DFT results

Al2CoLi (space group P4/mmm) by r²SCAN => volume 13.0 Å³/atom
La4CuGaAs2F2 (space group C2/m) by r²SCAN => volume 23.6 Å³/atom
ordered LiYSc0.5Al0.5PN4 (space group P-4) by PBE0 => volume 11.6 Å³/atom
MoTaThO6 (space group P2_1/c) by r2SCAN+rVV10 => volume 12.6 Å³/atom
Pd2Ir2Zr (space group Cmmm) by r²SCAN => volume 15.5 Å³/atom
WBAs (space group Cmcm) by r²SCAN => volume 14.0 Å³/atom
CdHg8PbTl2Rb4S16 (space group P1) by r2SCAN+rVV10 => volume 29.1 Å³/atom
CsScSe2 (space group P63/mmc) by r2SCAN+rVV10 => volume 28.7 Å³/atom
Cd12Ag21Cs4 (space group P-3) by r2SCAN+rVV10 => volume 27.0 Å³/atom
Zn6In5GaAs6Te6 (space group Pmm2) by r2SCAN+rVV10 => volume 27.6 Å³/atom
calcium hexafluorosilicate (space group Pn-3) by r²SCAN => volume 14.3 Å³/atom
silicon carbide (space group Pbam) by r²SCAN => volume 10.4 Å³/atom; vs expt.: SiC (R3m): volume = 10.36 Å³/atom (diffraction)